Simulation summary

PAsO₄ [#62], 2D slab, 1 layer / HSE06@PBE / calculated band gap 6.4 eV
TiSi [Cmmm] / RPBE / calculated band gap 0.0 eV; vs lab value: TiSi (Pnma): band gap = 0 eV (metallic, no gap)
HfTiH₄(112̄0) surface [#166], 4.9 Å film / DFT (PBE) / calculated band gap 0.0 eV
MgHf₂O₅(0 1 0) surface [#63], 10.3 Å film / LAK / calculated band gap 3.9 eV
LiScO2 [P41212], (001) surface, 4.9 Å film / HSE06 hybrid DFT / calculated band gap 4.3 eV
GeC3 [Imm2], (100) surface, 7.1 Å film / DFT (PBE) / calculated band gap 0.0 eV
AgAsO₃ [#167] / r2SCAN meta-GGA (remark: doubtful: the gap is so narrow that the bands may be crossed or inverted) / calculated band gap 0.1 eV
Hg [P63/mmc], (11-20) surface, 21.1 Å film / HSE03 / calculated band gap 0.0 eV; vs lab value: bulk Hg (solid, R-3m): band gap = 0 eV (a metal, no gap)
Sn3Si [I-42d], (110) surface, 5.6 Å film / DFT-LDA / calculated band gap 0.0 eV
Al3P2As [Pmn21] / HSE06@PBE / calculated band gap 2.0 eV
In2SeS [R3m] / r2SCAN+D4 / calculated band gap 0.9 eV
alpha-ZnP2 [P43212], (001) surface, 18.4 Å film / HSE06@PBE / calculated band gap 2.1 eV; vs lab value: bulk ZnP2 (P41212): band gap = 2.18 eV (single crystal, 293 K)